When InKSb<sub>4</sub> in Pnma is calculated with DFT (r2SCAN), the magnetic moment is 0.00 Bohr magnetons per atom.

In the lab, SnAuMn (F-43m) shows a saturation moment per atom of 1.267 μB (saturation magnetisation). We ran DFT (r2SCAN) on C1b SnAuMn and found that its magnetic moment is 1.40 Bohr magnetons per atom.

When TmYO<sub>4</sub> in Cm is calculated with DFT (r2SCAN) (remark: 4f moments left out), the magnetic moment is 0.00 Bohr magnetons per atom.

When W<sub>2</sub>Si<sub>3</sub>O<sub>12</sub> in P321 is calculated with DFT (r2SCAN), the magnetic moment is 0.00 Bohr magnetons per atom.

When Hg<sub>2</sub>AgPO<sub>4</sub> in Pbam is calculated with DFT (r2SCAN), the magnetic moment is 0.00 Bohr magnetons per atom.

We ran DFT (r2SCAN) on orthorhombic TaLaO<sub>4</sub> and found that its magnetic moment is 0.00 Bohr magnetons per atom.

When W3Re2C2N in P-6m2 is calculated with DFT (PBEsol), the magnetic moment is 0.00 Bohr magnetons per atom.

We ran DFT (r2SCAN) on Li2Ti3Sb3 in P63/mcm and found that its magnetic moment is 0.00 Bohr magnetons per atom.